DFT results

Crystal  Symmetry  System  Method  Volume [Å³/atom]  experiment
CoPt  Pm-3m  -  r2SCAN  13.8  CoPt (P4/mmm): volume 13.34 Å³/atom (diffraction)
Mn6InGaN2  P4/mmm  -  PBEsol  10.8  -
CO2  P42/mnm  -  SevenNet-l3i5 (machine-learned potential)  10.5  CO2 (Pa-3): volume 14.82 Å³/atom (150 K, diffraction)
CsRb5Au2Ge8  Pmm2  -1.6% biaxial strain in the (001) plane  SevenNet-l3i5+D3(BJ) (machine-learned potential)  31.8  -